compound	symmetry	case	theory	remark	result	experimental value
InGe	Fd-3m, No. 227	-	TM	-	volume per atom 21.3 Å³ per atom	-
PbCd3Se2S2	C2, No. 5	[001], [010] shear strain component = +1.5%	PBEsol	-	static k value 11.7	-
VSe2	R3m, No. 160	-	BEEF-vdW	-	largest single-site spin moment (m_max) 1.030 μ_B	-
Ag2Cu2TiTe4	I-42m	+1.5% biaxial strain in the (001) plane	r2SCAN	-	volume per atom 27.0 Å³ per atom	-
ordered Ba0.5Ca0.5N2	C2, No. 5	biaxially strained by -1% in the (001) plane	PET-OMat-S (machine-learned potential)	without LO-TO splitting	highest-frequency Γ mode without LO–TO splitting 1595 cm-1	-
TiTa2V3N6	P3m1, No. 156	-	r2SCAN+D3(BJ)	-	volume per atom 9.4 Å³ per atom	-
MgAl2Se4	I-42m, No. 121	biaxially strained by -1.5% in the (001) plane	r2SCAN	-	energy difference ΔE with respect to the unstrained lattice 3.167 meV atom⁻¹; mean in-plane normal stress in the tension-positive convention -1.368 GPa	-
Ti2ZrS4Se2	P3m1	-0.5% biaxial strain in the (0001) plane	r2SCAN+D3(BJ)	-	volume per atom 21.0 Å³ per atom	-
LaInAl2N4	I-4, No. 82	-	PBEsol	-	bulk modulus 122 GPa	-
Mg2Zn2SeS3	C2	-	HSE06	doubtful: it includes the strain energy of another functional's geometry	energy relative to the composition-weighted average of MgZnSe2 and MgZnS2 in their I-42d forms 4.679 meV atom⁻¹	-
YInCu2O4	P2/m, No. 10	-	PET-OMAD-S (machine-learned potential)	-	volume per atom 14.4 Å³ per atom	-
Hf3ZrCN3	I4mm	-	PBEsol	-	electrical resistivity at 300 K 12.7 micro-ohm cm	-
MgCdSeS	Pmm2, No. 25	biaxially strained by -1.5% in the (001) plane	HSE03	-	frequency of the lowest Γ-point optical mode (negative values denote imaginary frequencies) 33.53 cm-1	-
Li2MgGeTe4	I-4, No. 82	biaxially strained by +1% in the (001) plane	r2SCAN	-	volume per atom 31.7 Å³ per atom	-
Ta5W	P4/mmm	-	PBEsol	-	electronic DOS in a window of about ±0.2 eV centered on the Fermi energy 1.126 states/eV per atom	-
MgPt2In	P4/mmm	-	MS2	doubtful	average Fermi velocity 9.612 10⁵ m/s	-
NaLi2BiI6	R3, No. 146	-	HSE06+BSE	-	binding energy of the first direct exciton 0.539 eV; excitation energy of the lowest-lying bright excitonic state 3.001 eV; 589 nm refractive index with excitonic contributions included 2.634	-
Rb3Ag3Sb2	R-3m, No. 166	-	PBEsol	-	elastic tensor component C13 12.84 GPa; elastic tensor component C33 36.75 GPa; elastic tensor component C44 10.32 GPa	-
CrLi8	I4/mmm, No. 139	-	HSE06	-	net spin moment 0.56 μ_B/atom	-
Pb5SSe3Te	I4mm	-2.25% uniaxial strain along [001], other dimensions held	HSE06	-	calculated band-gap energy 0.65 eV	-
GaBr2I	P-1, No. 2	-	HSE06+D3	-	calculated band-gap energy 4.02 eV	-
ZnInGaTe2S2	P1, No. 1	-	r2SCAN	-	hole effective mass (harmonic mean over directions) 0.314 mₑ; ω_max(Γ) of the simulation cell 320.9 cm-1; energy relative to the composition-weighted average of ZnInGaTe4 and ZnInGaS4 in their I-4 forms 25.34 meV atom⁻¹	-
SnBr2	C2/m	-	HSE06	-	calculated band-gap energy 2.50 eV	SnBr2 (Pnma): band gap 3.5 eV (single crystal, 300 K, optical absorption)
Pt3MoSe2Te6	P3m1, No. 156	-	rVV10	-	volume per atom 25.9 Å³ per atom	-
TiGeO4	Cmmm, No. 65	+0.75% strain applied along the [001] axis	DSH	-	calculated band-gap energy 3.70 eV	-
GeSn	Pmna	-	HISS	-	electronic DOS in a window of about ±0.2 eV centered on the Fermi energy 0.014 states/eV per atom	-
SrHfO3	Cmcm, No. 63	using the SrPtO3 cell parameters	HSE06	-	calculated E_g (direct) 4.771 eV	SrHfO3 (Pnma): band gap 6.1 eV (film, spectroscopic ellipsometry)
Be4CdTe5	I-4m2, No. 119	+1.6% strain applied along the [001] axis	r2SCAN+rVV10	-	calculated band-gap energy 2.09 eV	-
AuCu	I41/amd	-	LDA	-	volume per atom 14.0 Å³ per atom	AuCu (P4/mmm): volume 14.39 Å³/atom (diffraction)
K3WO3F3	R3, No. 146	-	HSE06+BSE	-	binding energy of the first direct exciton 3.423 eV; excitation energy of the lowest-lying bright excitonic state 4.243 eV; 589 nm refractive index with excitonic contributions included 1.666	-
BaSrSTe	R3m, No. 160	-	r2SCAN	-	heat of formation -2.23 eV/atom	-
Ni6Ge2Si	P-62m, No. 189	-	MACE-MPA-0 (machine-learned potential)	without LO-TO splitting	highest-frequency Γ mode without LO–TO splitting 366 cm-1	-